Computed values

Compound  Space group  Case  Theory  Remark  Result  lab value
Cu₃Ag₅  No. 123  -  HSE06  -  lowest optical phonon at the zone centre (negative if imaginary) 48.42 cm⁻¹  -
SnNiCa  No. 129  -  HSE06  without LO-TO splitting  highest zone-center phonon 199 cm-1  -
Rh3Ni  P-6m2  -  r2SCAN+rVV10  not the ground state; doubtful  resistivity times mean free path, ρλ (in the basal plane) 4.969 10⁻¹⁶ Ω m²; resistivity times mean free path, ρλ (along c) 4.035 10⁻¹⁶ Ω m²  -
Sc2InS  R-3m  -  r2SCAN+rVV10  -  formation energy -1.4 eV/atom  -
Ti₂BaKO₆  No. 25  -  HSE06  -  density of states within about 0.2 eV of the Fermi level 0.279 states/eV per atom  -
delafossite CuAlO2  R-3m  +0.5% biaxial strain in the (10-10) plane  PET-OMat-S (machine-learned potential)  -  volume 10 Å³/atom  unstrained CuAlO2 (R-3m): volume 10.04 Å³/atom (diffraction)
LuLiRb₂F₆  No. 225  fixed Rb₂LiScF₆ cell  TASK  -  calculated band gap 10.0 eV  -
SnNb₂  No. 65  -  WC  -  density of states within about 0.2 eV of the Fermi level 0.610 states/eV per atom  -
BeTe  No. 216  under +2.25% shear between [110] and [001]  r²SCAN  -  lowest optical phonon at the zone centre (negative if imaginary) 448.2 cm⁻¹; mean lattice thermal conductivity at 300 K 75.61 W/(m K); mean lattice thermal conductivity at 300 K with a single isotope of each element 147.1 W/(m K)  -
BiSrK  No. 216  -  vdW-DF2  doubtful  hole mass (harmonic mean over directions) 1.059 m_e  -
Ga₄InN₅  No. 44  -  r²SCAN  -  transverse speed of sound in a polycrystal 3.890 km/s; elastic Debye temperature 560.4 K  -
Zn₅HgS₃Se₃  No. 156  -  r2SCAN+D3(BJ)  -  formation energy -0.8 eV/atom  -
Ti3Au  I4/mmm  on the lattice of Ti3Cu  optB88-vdW  -  density of states within about 0.2 eV of the Fermi level 1.337 states/eV per atom  -
TaNaN₂  No. 166  -  r²SCAN  -  volume 12 Å³/atom  -
Be₄S₃O  No. 8  -  HSE06  -  calculated band gap 3.5 eV  -
Ba3SSe2  C2/c  -  HSE06  -  calculated band gap 2.8 eV  -